DFT results

According to MS-PBEl, Sc2HfGa (P4/mmm) (remark: doubtful) has a ⟨vF⟩ of 2.934 10⁵ m/s. According to MEAM (force field), Fe4Pt5 (I4/mmm) has an elastic tensor component C44 of 85.43 GPa, a Poisson's ratio (Voigt–Reuss–Hill average) of 0.369, a longitudinal wave speed cL in a polycrystal of 4.448 km/s, a transverse wave speed cT in a polycrystalline solid of 2.024 km/s and a θD from elastic constants of 284.1 K. According to PBEsol, As on the O site (AsO) (site 2 of 3) in magnesium oxide (MgO) (Ibam) (1 in 24) has a net spin magnetic moment per cell of 1 μB and a maximum local spin moment of 0.348 μB. At the optB86b-vdW level, Bi substituting for Sb (10-fold site) in Ni5Sb2 (P-1) (1 in 8) shows a DOS within ~0.4 eV of EF of 0.770 states/eV per atom. In experiments on undoped BaZrO3 (perovskite, Pm-3m), the band gap is 5.0 eV (powder, optical spectroscopy). At the r²SCAN50 level, Mg on the Ba site (MgBa) in cubic perovskite barium zirconate (1 in 8) shows a computed maximum bandgap in the neighbourhood of the Fermi energy of 8.339 eV and a computed E_gap (HOMO-LUMO) of 8.339 eV. At the WC level, the (001) surface of K3WS4 (I-43m) (15.2 Å film) (remark: doubtful: it includes the strain energy of another functional's geometry) shows a surface energy γ of 0.2 J m⁻². At the MACE-MPA-0+D3(BJ) (machine-learned potential) level, neutral interstitial O (O_i) in AgS2 (P2/c) (24-atom cell, S-rich) shows a defect formation enthalpy ΔHf of -1.0 eV. According to r2SCAN, a (11-20)-oriented ordered Ga0.75Al0.25P0.5Sb0.5 surface (P3m1) (10.2 Å film) has a surface energy γ of 0.5 J m⁻². At the HSE06 level, the (110) surface plane of cadmium cyanamide (CdCN2) (I-42d) (13.8 Å film) shows a computed bandgap energy of 3.4 eV. According to MACE-MPA-0 (machine-learned potential), Fe2Ga3 (P-3m1) has an elastic tensor component C44 of 46.08 GPa, a Poisson's ratio (Voigt–Reuss–Hill average) of 0.303, a longitudinal wave speed cL in a polycrystal of 4.871 km/s, a transverse wave speed cT in a polycrystalline solid of 2.589 km/s and a θD from elastic constants of 352.1 K. At the PET-OMAD-S (machine-learned potential) level, Nb2SnTe6 (C2/m) (remark: doubtful: it includes the strain energy of another functional's geometry) shows a heat of formation of -0.3 eV/atom. According to HISS, a (100)-oriented NaAgIn2Te4 surface (I-42m) (16.0 Å film) has a computed bandgap energy of 1.2 eV. At the GW (G₀W₀@r²SCAN) level, InAlSe3 (Cmc21) shows a computed maximum bandgap in the neighbourhood of the Fermi energy of 2.046 eV and a computed E_gap (HOMO-LUMO) of 2.046 eV. According to r2SCAN, a (001)-oriented Zr2NiCu surface (P2_1/m) (11.9 Å film) has a surface energy γ of 2.1 J m⁻². According to r²SCAN+SOC, a neutral Ir vacancy (site 1 of 4) in W2Ir9Pt (P4/mmm) (48-atom cell, from the pure elements) (remark: doubtful: it includes the strain energy of another functional's geometry) has a defect formation enthalpy ΔHf of 2.0 eV. At the r2SCAN level, the (11-20) surface of Li4ZnN2 (R-3m) (3.6 Å film) shows an ionisation energy of 3.1 eV. According to PBEsol, a neutral vacancy on the Y sublattice (VY) (14-fold site) in Y6RhIn2 (P-62m) (27-atom cell, from the pure elements) has a defect formation enthalpy ΔHf of 1.9 eV. At the WC level, Zn substituting for Fe (site 2 of 5) in Fe5Co (P-3m1) (10% Zn) shows a DOS spin polarization near EF of -31.81 %, a net spin magnetic moment per cell of 25.01 μB and a maximum local spin moment of 2.478 μB. At the r2SCAN level, a neutral vacancy on the O sublattice (VO) (next to 1 Si) in ordered Sn0.25Ge0.25Si0.5O2 (P-4) (24-atom cell) shows a computed maximum bandgap in the neighbourhood of the Fermi energy of 4.235 eV and a computed E_gap (HOMO-LUMO) of 4.235 eV. According to HSE06, Sr6Rh2Ag (P-31m) has a DOS within ~0.2 eV of EF of 0.483 states/eV per atom. According to r2SCAN, a neutral Ta antisite on the Na site (TaNa) in NaBi2TaO6 (R3) (40-atom cell) has a net spin magnetic moment per cell of 2 μB and a maximum local spin moment of 0.984 μB. According to PBEsol, neutral interstitial H (H_i) in RbAg3Te2 (P-3m1) (36-atom cell) has a net spin magnetic moment per cell of 1 μB and a maximum local spin moment of 0.166 μB. At the r2SCAN level, Sr on the Ba site (SrBa) in BaPtZn (P6_3/mmc) (1 in 8) (remark: doubtful) shows a DOS within ~0.4 eV of EF of 0.375 states/eV per atom. At the PBEsol level, Ba on the Rb site (BaRb) in Rb2NiF5 (P4/mmm) (1 in 8) (remark: doubtful: the moment doesn't fit the electron count, so bands are partly filled on this k-mesh) shows a DOS within ~0.4 eV of EF of 0.297 states/eV per atom, a DOS spin polarization near EF of 47.67 %, a net spin magnetic moment per cell of 1.512 μB and a maximum local spin moment of 0.305 μB.